Simulation summary

At the r2SCAN+D3(BJ) level, a freestanding sheet of STaTe (R3m, #160) (2 layers thick) shows a density of states within about 0.2 eV of the Fermi level of 0.899 states/eV per atom.

At the PBEsol level, the (110) platinum surface (Fm-3m, #225) (9.7 Å thick film) shows a density of states within about 0.2 eV of the Fermi level of 1.817 states/eV per atom.

According to PBE, the (010) O4TaTi surface (Cmmm, #65) (10.2 Å thick film) has a density of states within about 0.2 eV of the Fermi level of 0.431 states/eV per atom, a spin polarisation near the Fermi level of 77.96 % and a largest spin moment on one atom of 0.436 μB.

According to WC, the (010) titanium monosilicide surface (Cmmm, #65) (16.4 Å thick film) has a density of states within about 0.2 eV of the Fermi level of 0.639 states/eV per atom.

At the PBE level, Hf2CO (R-3m) shows a density of states within about 0.2 eV of the Fermi level of 0.261 states/eV per atom, a mean Fermi velocity of 6.839 10⁵ m/s, a shear modulus (Hill average) of 113.1 GPa, a Young's modulus (Hill average) of 286.6 GPa, an elastic constant C11 of 377.1 GPa and an elastic constant C12 of 137.4 GPa.

At the PBE level, Cu3Ni2 (C2/m, #12) (remark: doubtful) shows a density of states within about 0.2 eV of the Fermi level of 0.767 states/eV per atom.

At the rev-vdW-DF2 level, a sheet of TaWS4 (Cm) (3 layers) shows a density of states within about 0.2 eV of the Fermi level of 0.392 states/eV per atom.

According to vdW-DF2, the (010) ordered W0.6Mo0.4 surface (Fmmm, #69) (6.7 Å thick film) has a density of states within about 0.2 eV of the Fermi level of 0.888 states/eV per atom.

At the LDA level, the (110) surface of Heusler ZrCu2Al (Fm-3m) (8.7 Å film) shows a density of states within about 0.2 eV of the Fermi level of 0.484 states/eV per atom.

According to optB86b-vdW, a freestanding sheet of S3Se3Sn2Ta (Cm, #8) (1-layer) has a density of states within about 0.2 eV of the Fermi level of 0.198 states/eV per atom.

At the PBE level, the (100) NiSi2Ta surface (Pmn21, #31) (8.2 Å thick film) shows a density of states within about 0.2 eV of the Fermi level of 0.435 states/eV per atom.

According to PBEsol, the (110) B2 MnNi surface (8.1 Å thick film) has a density of states within about 0.2 eV of the Fermi level of 0.607 states/eV per atom, a spin polarisation near the Fermi level of -22.22 % and a largest spin moment on one atom of 3.668 μB.

At the PBEsol level, ordered Ta0.5Nb0.5N (P-6m2, #187) (remark: doubtful) shows a density of states within about 0.2 eV of the Fermi level of 0.069 states/eV per atom.

According to PBE, the (11-20) C2GeMo surface (P3m1, #156) (8.0 Å thick film) has a density of states within about 0.2 eV of the Fermi level of 0.322 states/eV per atom.

According to LDA, the (110) surface of B2 PdCu (Pm-3m) (8.5 Å film) (remark: doubtful) has a density of states within about 0.2 eV of the Fermi level of 0.656 states/eV per atom.

According to LDA, a freestanding sheet of niobium diselenide (P63/mmc, #194) (4 layers thick) has a density of states within about 0.2 eV of the Fermi level of 0.910 states/eV per atom.

At the PBE level, the (11-20) Al2C2NbTi3 surface (P3m1, #156) (7.7 Å thick film) shows a density of states within about 0.2 eV of the Fermi level of 0.709 states/eV per atom.

At the PBE+D3(BJ) level, alpha-tin monoxide shows a density of states within about 0.2 eV of the Fermi level of 0.036 states/eV per atom.

According to PBEsol, the (100) As2CaFeMn surface (I-4m2, #119) (3.8 Å thick film) has a density of states within about 0.2 eV of the Fermi level of 0.768 states/eV per atom, a spin polarisation near the Fermi level of -43.64 % and a largest spin moment on one atom of 3.007 μB.

At the PBEsol level, the (001) surface of rock-salt InN (Fm-3m) (7.0 Å film) (remark: doubtful) shows a density of states within about 0.2 eV of the Fermi level of 0.126 states/eV per atom.

According to rVV10, a thin (111)-oriented layer of Pt3Ti (thickness ≈ 9 Å) has a density of states within about 0.2 eV of the Fermi level of 0.506 states/eV per atom.

According to LDA, a freestanding sheet of ordered TaS0.5Se1.5 (Pm, #6) (1-layer) has a density of states within about 0.2 eV of the Fermi level of 0.739 states/eV per atom.

According to PBEsol, Ca2GaSn (Amm2, #38) has a density of states within about 0.2 eV of the Fermi level of 0.324 states/eV per atom and a mean Fermi velocity of 4.378 10⁵ m/s.

According to PBEsol, the (001) surface of Ti2NbN3 (I4/mmm) (6.4 Å film) has a density of states within about 0.2 eV of the Fermi level of 0.351 states/eV per atom.

At the LDA level, the (100) CoPd surface (Pmmn, #59) (5.3 Å thick film) shows a density of states within about 0.2 eV of the Fermi level of 1.065 states/eV per atom, a spin polarisation near the Fermi level of -71.96 % and a largest spin moment on one atom of 2.038 μB.

According to r2SCAN+rVV10, the (001) ClV2 surface (C222, #21) (23.0 Å thick film) has a density of states within about 0.2 eV of the Fermi level of 1.220 states/eV per atom.

At the r²SCAN level, NiCuSb2 (P-3m1) shows a density of states within about 0.2 eV of the Fermi level of 0.357 states/eV per atom and a mean Fermi velocity of 7.717 10⁵ m/s.

At the BLYP level, LaMnSi2 (Cmcm, #63) shows a density of states within about 0.2 eV of the Fermi level of 0.460 states/eV per atom, a spin polarisation near the Fermi level of -18.40 % and a largest spin moment on one atom of 1.805 μB. Experimentally, it has an ordered moment of 2.07 μB (for Mn, 2 K, neutron powder diffraction).

According to r²SCAN, the (110) surface of TaNbRu2 (P4/mmm) (4.3 Å film) has a density of states within about 0.2 eV of the Fermi level of 1.127 states/eV per atom.

According to PBE+D3(BJ), a freestanding sheet of NbSSe (R3m, #160) (3 layers thick) has a density of states within about 0.2 eV of the Fermi level of 0.863 states/eV per atom.

At the PW91 level, ordered Hf0.5Ti0.5Si (Pmc21, #26) shows a density of states within about 0.2 eV of the Fermi level of 0.268 states/eV per atom.

According to PBEsol, the (010) NbW surface (Cmme, #67) (4.5 Å thick film) has a density of states within about 0.2 eV of the Fermi level of 1.240 states/eV per atom.